First-principles data

Crystal, Symmetry, Case, Functional, Remark, Result, observed
MnCo₂Ge, #225, -, hybrid DFT (HSE06), -, DOS near EF (about ±0.2 eV) 0.479 states/eV per atom; spin polarization around the Fermi energy -30.91 %; maximum spin magnetic moment on a single atom 3.660 μ_B, "ordered moment = 3.6 μB (L21, for Mn)"
WAlO₄, #65, +1.2% (010) biaxial strain, DFT (LDA), -, DOS near EF (about ±0.2 eV) 0.228 states/eV per atom, -
Ba₄SeTe₃, #47, under 3 GPa pressure, DFT (r2SCAN), without LO-TO splitting, maximum zone-center phonon frequency (no LO-TO splitting) 132 cm⁻¹, -
SbNbO4, P21/c, -, r2SCAN+D3(BJ)-ATM, doubtful: it includes the strain energy of another functional's geometry, enthalpy of formation -2.27 eV/atom, -
Cs₂Y₂CaMgSe₆, #38, -, PET-MAD-S 1.6 (machine-learned potential), -, enthalpy of formation -1.89 eV/atom, -
Zr₅TaAu₂, #115, -, hybrid DFT (HSE06), -, C33 282.1 GPa; C44 62.46 GPa; Poisson's ratio (Voigt–Reuss–Hill average) 0.270; longitudinal wave speed cL in a polycrystal 4.747 km s⁻¹; vt (polycrystal) 2.666 km s⁻¹; Debye temperature (elastic) 324.4 K, -
ZrFeRhGa, #216, -, DFT (r2SCAN), without LO-TO splitting, maximum zone-center phonon frequency (no LO-TO splitting) 235 cm⁻¹, -
RhPd₅, #123, -1% (100) biaxial strain, DFT (PBEsol), -, DOS near EF (about ±0.2 eV) 1.980 states/eV per atom; strain energy 2.803 meV per atom; average in-plane stress (tensile positive) -3.150 GPa, -
WCu₂Al, #99, -, EAM (force field), -, mean atomic volume 14.6 Å^3/atom, -
Ga₂AlPN₂, #44, -, hybrid DFT (HSE06), -, calculated bandgap 0.73 eV, -
BaSr2ZnTe4, P2/m, -, rSCAN, doubtful: it includes the strain energy of another functional's geometry, enthalpy of formation -1.43 eV/atom, -
SiN2, Pa-3, +1% uniaxial strain along [111], HSE06+BSE, -, real part of the complex refractive index at 589 nm with excitonic effects 2.328, -
Li2TlAsCl6, R-3, -, DFT (r2SCAN), -, enthalpy of formation -1.37 eV/atom, -
hcp Ir, P63/mmc, -, vdW-DF-cx, -, mean atomic volume 14.3 Å^3/atom, Ir (Fm-3m): volume = 14.15 Å³/atom (diffraction)
LaAlSe₂, #4, -, hybrid DFT (HSE06), without LO-TO splitting, maximum zone-center phonon frequency (no LO-TO splitting) 329 cm⁻¹, -
CaPtLi₂, #123, keeping the CaPtAu₂ lattice, hybrid DFT (HSE06), -, lowest zone-center optical phonon frequency (negative if imaginary) -79.30 cm⁻¹, -
ZrTiAs, #139, -, hybrid DFT (HSE06), -, calculated bandgap 0.00 eV, -
IrSb₃, #204, -0.8% (111) biaxial strain, DFT (r2SCAN), -, strain energy 2.137 meV per atom; average in-plane stress (tensile positive) -1.710 GPa, -
ZnIn₄P₄Se, #160, -, DFT (PBEsol), -, lowest zone-center optical phonon frequency (negative if imaginary) 35.98 cm⁻¹, -
rock-salt LaO, Fm-3m, -3% biaxial strain in the (001) plane, DFT (r2SCAN), doubtful, resistivity ρ at 300 K 26.8 μΩ-cm, "unstrained LaO (NaCl type, Fm-3m): resistivity = 270 μΩ cm (300 K)"
Mg₃Hf₄Zr₂, #2, under 4 GPa pressure, DFT (r2SCAN), -, unit-cell edge length a 5.472 Å; cell parameter along the b axis 5.473 Å; lattice parameter c 7.784 Å; theoretical density 8.196 g/cc; average nearest-neighbor distance 3.054 Å; shortest bond length from Mg to its first coordination sphere 3.148 Å, -
In4GaP4Sb, Imm2, at 3 GPa, hybrid DFT (HSE06), -, unit-cell edge length a 4.135 Å; cell parameter along the b axis 4.136 Å; lattice parameter c 29.41 Å; theoretical density 5.114 g/cc; average nearest-neighbor distance 2.509 Å; shortest bond length from Sb to its first coordination sphere 2.719 Å, -
L12 TiPt3, Pm-3m, "+2% uniaxial strain along [111], other dimensions held", DFT (PBEsol), without LO-TO splitting, maximum zone-center phonon frequency (no LO-TO splitting) 175 cm⁻¹, -
CsLuO₂, #194, -, RS-DDH, -, calculated Eg (direct) 5.031 eV, -
Cu2GeSe3, Cmc21, -, DFT (r2SCAN), -, calculated Eg (direct) 0.155 eV, Cu2GeSe3 (Imm2): band gap = 0.78 eV (direct)
chalcopyrite ZnSiN₂, -, -1% (001) biaxial strain, DD-r2SCANH, -, calculated bandgap 5.32 eV, -
Sc₂AlInO₆, #14, -, DFT (PBEsol), -, G_VRH 76.77 GPa; Hill-averaged Young's modulus 202.3 GPa; highest Gamma-point phonon wavenumber of the calculated cell 685.2 cm⁻¹; Poisson's ratio (Voigt–Reuss–Hill average) 0.317; longitudinal wave speed cL in a polycrystal 7.445 km s⁻¹; vt (polycrystal) 3.851 km s⁻¹, -
La₂InCu, #225, keeping the La₂AgCu lattice, r2SCAN+SOC, -, DOS near EF (about ±0.2 eV) 0.973 states/eV per atom; average band velocity magnitude at EF 2.707 10⁵ m/s, -
BaCuAs, P-6m2, on the lattice of BaPdAs, hybrid DFT (HSE06), -, calculated bandgap 0.42 eV, -
AgSbSe, C2/m, -, PET-OMat-S (machine-learned potential), -, lowest zone-center optical phonon frequency (negative if imaginary) 22.13 cm⁻¹, -
VRuPtPd, #47, keeping the TaRuPtPd lattice, DFT (LDA), -, DOS near EF (about ±0.2 eV) 1.095 states/eV per atom; average band velocity magnitude at EF 2.737 10⁵ m/s, -
BaB₂ZrO₆, #148, -, DFT (r2SCAN), -, mean atomic volume 13.1 Å^3/atom, BaB2ZrO6 (R3c): volume = 13.07 Å³/atom (diffraction)